Computed values

At the PBEsol level, HfZrO4 (space group P21) (+1.2% biaxial strain in the (010) plane) shows an atomic volume of 12 Å3/atom.

At the PBEsol level, Ba₂PbSnO₆ (space group P4/mmm, no. 123) (-1.5% strain applied along the [100] axis) shows an E_strained − E_unstrained of 2.220 meV per atom and an applied uniaxial stress (σ > 0 for tension) of -3.033 GPa.

According to PBEsol, Cs₂LiInCl₆ (space group P4/mmm, no. 123) (biaxially strained by +1.6% in the (001) plane, cell otherwise fixed) has a m_h* (harmonic average over directions) of 1.858 m₀, an E_strained − E_unstrained of 2.185 meV per atom and an average in-plane stress (σ_xx + σ_yy)/2 (tensile > 0) of 1.024 GPa.

According to PBE+D4, ordered Mg₀.₆Zn₀.₄O (space group C2/m, no. 12) ((001) in-plane biaxial strain of +0.8%) has an atomic volume of 10 Å3/atom.

According to r2SCAN+rVV10, delta1-molybdenum mononitride has a Fermi-level density of states of 0.520 states/eV per atom and an average electron speed at the Fermi level of 6.631 10⁵ m/s.

At the PET-MAD-S 1.6 (machine-learned potential) level, KTlO₂ (space group R3̄m, no. 166) shows an atomic volume of 16 Å3/atom.

According to r2SCAN, GaAlAsSb (space group R3m, no. 160) ((0001) in-plane biaxial strain of +3%) (remark: doubtful: it includes the strain energy of another functional's geometry) has an E_strained − E_unstrained of 18.00 meV per atom.

According to PBE, Ga₂AlN₃ (space group Cc, no. 9) ((001) in-plane biaxial strain of -3%) has a calculated energy gap of 2.5 eV. When Ga2AlN3 (alloy, P63mc) is measured, the band gap is 4.09 eV (film, photoluminescence peak).

At the r2SCAN level, AlCu (space group P4/mmm, no. 123) shows an atomic volume of 13 Å3/atom. Experiment gives AlCu (C2/m) a volume of 14.03 Å³/atom (diffraction).

At the PBEsol level, ordered Ga₀.₂Al₀.₈P (space group R3m, no. 160) shows an E_form of -0.5 eV per atom.

According to BLYP, ZrMoTi₂Si₄ (space group Pmmm, no. 47) (remark: doubtful: it includes the strain energy of another functional's geometry) has an E_form of -0.1 eV per atom.

According to LDA, RbGaCuP₂ (space group P4̄m2, no. 115) has a calculated energy gap of 0.0 eV.

At the PBE+U level, BaSrZrTiO₆ (space group Pmm2, no. 25) ((001) in-plane biaxial strain of +4.5%) (remark: doubtful: the result may have an error that comes from the set-up or the analysis) shows a CBM effective mass of 1.17 m₀.

At the rev-vdW-DF2 level, WMoS₂Se₂ (space group P6̄m2, no. 187) ((0001) in-plane biaxial strain of -2.4%) shows an E_strained − E_unstrained of 18.70 meV per atom and an average in-plane stress (σ_xx + σ_yy)/2 (tensile > 0) of -6.556 GPa.

At the r2SCAN+D3(BJ) level, TaMoS₄ (space group P3̄m1, no. 164) shows a ρ of 6.005 g/cm3, an average nearest-neighbor distance of 2.434 angstrom, a length of lattice vector a of 3.248 angstrom, a lattice constant c of 24.52 angstrom and an avg. NN distance at the Mo site (6 neighbors) of 2.419 angstrom.

At the PET-OMAD-S (machine-learned potential) level, CdBe₃SSe₃ (space group R3m, no. 160) shows a B_0 of 72 GPa.

According to PBE, Sr₂RuNbO₆ (space group P4/mmm, no. 123) has a magnetic moment of 0.1 μB per atom.

At the MACE-MPA-0 (machine-learned potential) level, Sr₂HfPbO₆ (space group Amm2, no. 38) shows an atomic volume of 15 Å3/atom.

According to PBEsol, Mg2Cd2Se3Te (space group P3m1) has an atomic volume of 29 Å3/atom.

According to WC, YAl₂Ge₂ (space group P3̄m1, no. 164) has an electronic DOS in a window of about ±0.2 eV centered on the Fermi energy of 0.307 states/eV per atom.

At the PBE level, Ga2AlBN2As2 (space group P3m1) shows an electronic DOS in a window of about ±0.2 eV centered on the Fermi energy of 0.092 states/eV per atom.

According to HSE06@PBE, ordered Hf₀.₇₅Zr₀.₂₅O₂ (space group P4̄m2, no. 115) has a calculated energy gap of 6.4 eV.

According to PBEsol, Pb2ZrSnO6 (space group Cm) (+1.2% biaxial strain in the (001) plane) (remark: doubtful) has a m_h* (harmonic average over directions) of 0.698 m₀.

At the LDA (VWN) level, D023 HfAl3 (space group I4/mmm) (+2.25% biaxial strain in the (100) plane) shows an electronic DOS in a window of about ±0.2 eV centered on the Fermi energy of 0.281 states/eV per atom.